GaSBr in Pmmn by rVV10 (remark: doubtful) -> electron effective mass 0.64 electron masses
BeZnS2 in P3m1, -3% biaxial strain in the (0001) plane by GW (G₀W₀@PBE) -> calculated band gap 4.09 eV
β-gallium selenide in P63/mmc, +0.8% biaxial strain in the (0001) plane by HSEsol -> calculated smallest direct gap 1.434 eV; vs experiment: unstrained GaSe (P63/mmc): smallest direct gap = 1.97 eV (powder, diffuse reflectance)
Al6N5P in Cm, -1% biaxial strain in the (001) plane by GGA-PBE -> electron effective mass 0.27 electron masses
titanium orthosilicate in F-43m by r²SCAN -> volume 20.5 Å³ per atom
rock salt tin selenide in Fm-3m, +1.5% uniaxial strain along [001] by GGA-PBE -> volume 28.1 Å³ per atom; vs experiment: unstrained SnSe (Fm-3m): volume = 27.27 Å³/atom (diffraction)
Si2GeSn in P-4m2, -1.6% uniaxial strain along [110] by GGA-PBE -> mean transverse strain 0.458 %
LiAlPb2O6 in P4/mmm by GGA-PBE (remark: doubtful) -> density of states within about 0.2 eV of the Fermi level 0.185 states/eV per atom